Simulation summary

[MACE-MPA-0+D3(BJ) (machine-learned potential)] Cs2SiF6 [Fm-3m]: volume = 20.2 Å³ per atom; vs measured: volume = 19.52 Å³/atom (diffraction)
[PET-OMat-S (machine-learned potential)] B31 nickel monosilicide: volume = 12.1 Å³ per atom; vs measured: volume = 12.09 Å³/atom (diffraction)
[PBEsol] Ti4Al2CN [P-3m1, No. 164], +0.75% biaxial strain in the (0001) plane: volume = 13.4 Å³ per atom
[PBEsol] RuNi [R-3m]: volume = 12.0 Å³ per atom
[PBEsol] chalcopyrite copper gallium telluride [I-42d, No. 122]: volume = 26.8 Å³ per atom
[r2SCAN] cubic perovskite CaMoO3 [Pm-3m]: volume = 12.2 Å³ per atom; vs measured: CaMoO3 (Pnma): volume = 11.84 Å³/atom (diffraction)
[PBEsol] Co9Cu5 [P3m1, No. 156]: volume = 10.7 Å³ per atom
[PBEsol] SnGe4Pb [P21, No. 4]: volume = 27.3 Å³ per atom